Computed values

Calculations on a (10-11)-oriented AlB2-type ScB2 surface (4.3 Å film) with DFT (LDA) yield an electronic DOS in a window of about ±0.2 eV centered on the Fermi energy of 0.690 states/eV per atom.
Calculations on a (101)-oriented intermetallic Ru4FeIr4 surface in I4/mmm, #139 (3.4 Å film) with PBEsol+DMFT yield a largest long-lived d-shell local moment in the paramagnetic state of 2.577 μB and a largest equal-time local magnetic moment of any d shell of 2.817 μB.
Calculations on a (101)-oriented intermetallic Pt4NiAg surface in P4/mmm, #123 (8.0 Å film) with HISS yield an electronic DOS in a window of about ±0.2 eV centered on the Fermi energy of 0.312 states/eV per atom, an electron spin polarization in an energy window around EF of -11.03 % and a largest local magnetic moment (spin contribution) of 1.532 μB.
Calculations on the (101) surface of Cs2TeCl4I2 in I4/mmm (12.5 Å film) with r²SCAN+D3(BJ)-ATM yield an electron affinity (EA) of 3.76 eV.
Calculations on Sr2InAs2 in Cmc21 with DFT-HSE06 yield a computed bandgap energy of 0.00 eV.
Calculations on rhombohedral TaBiBa2O6 with M06-SX yield a computed widest DOS gap near the Fermi level EF of 4.031 eV and a computed HOMO-LUMO energy gap ΔEHL of 4.031 eV. Experiment gives TaBiBa2O6 (R-3) a band gap of 3.2 eV (film, 40 nm, optical absorption).
Calculations on a (110)-oriented intermetallic CaIn2SnBi2 surface in Pmc21, #26 (8.6 Å film) with N12 (remark: doubtful) yield an electronic DOS in a window of about ±0.2 eV centered on the Fermi energy of 0.205 states/eV per atom.
With LAK, we obtain for neutral v_As in magnesium palladium arsenide Mg2Pd3As2 in C2/m, #12 (28-atom cell, from the pure elements) (remark: doubtful: it includes the strain energy of another functional's geometry) a defect formation enthalpy ΔHf of 0.71 eV.
Calculations on intermetallic YMn6Sn6 in P6/mmm, #191 with DFT-r2SCAN yield a lattice parameter along the a axis of 5.677 Å and a cell length c of 9.181 Å. Experimentally, YMn6Sn6 (P6/mmm) has a = 5.536, c = 9.019 Å (hexagonal, kagome layers, diffraction).
With DFT-r2SCAN, we obtain for Li_Ag in intermetallic PtAg3 in Pm-3m, #221 (1 in 24) a ΔE_sub of -0.79 eV.
With DFT-r2SCAN, we obtain for a (110)-oriented intermetallic MnCu2In surface in Fm-3m, #225 (4.3 Å film) an electronic DOS in a window of about ±0.2 eV centered on the Fermi energy of 0.496 states/eV per atom, an electron spin polarization in an energy window around EF of -13.91 % and a largest local magnetic moment (spin contribution) of 4.295 μB.
With SevenNet-l3i5 (machine-learned potential), we obtain for Zr_V in scandium vanadium rhodium boride Sc2VRh5B2 in P4/mbm, #127 (1 in 4) a ΔE_sub of -0.90 eV.